{"formula": "Ga2MgGeN4", "sg": "Pmn2_1", "xc": "HSE06", "theoretical least direct gap [eV]": 3.64, "theoretical band gap with spin-orbit coupling [eV]": 3.64, "density [g/cm³]": 5.27, "energy above competing phases [meV/atom]": 3}
{"formula": "tetragonal SrTiO3", "sg": "I4/mcm", "xc": "HSE06", "theoretical least direct gap [eV]": 3.44, "theoretical band gap with spin-orbit coupling [eV]": 3.43, "expt.": "band gap = 3.26 eV (perovskite, single crystal, 3 K, optical absorption), band gap = 3.25 eV (perovskite, single crystal, 8 K, time-gated photoluminescence)"}
{"formula": "zinc-blende CdTe", "sg": "F-43m", "xc": "HSE06", "theoretical least direct gap [eV]": 1.57, "expt.": "band gap = 1.45 eV (298 K)"}
{"formula": "VO2F", "sg": "Pmna", "xc": "r2SCAN", "theoretical least direct gap [eV]": 1.46}